First-principles data

BaTiSi$_{3}$O$_{9}$ [P-6c2, no. 188] / optB86b-vdW / ΔE$_{f}$ -3.08 eV/atom
chrysoberyl (BeAl$_{2}$O$_{4}$) / revPBE / ΔE$_{f}$ -2.76 eV/atom; vs expt.: formation enthalpy = -2301 kJ/mol, or -3.407 eV/atom (298 K, Kubaschewski's thermochemical tables)
PrScO$_{3}$ [Pnma, no. 62], on the r2SCAN structure / G0W0@HSE06 (remark: 4f levels left out) / theoretical smallest direct band-gap energy E$_{g}$,dir 7.29 eV; vs expt.: band gap = 4.74 eV
BaMgF$_{4}$ [Cmc2$_{1}$, no. 36] / LDA / static dielectric constant κ 10.6; vs expt.: BaMgF4 (Cmc21): static permittivity = 10 (film)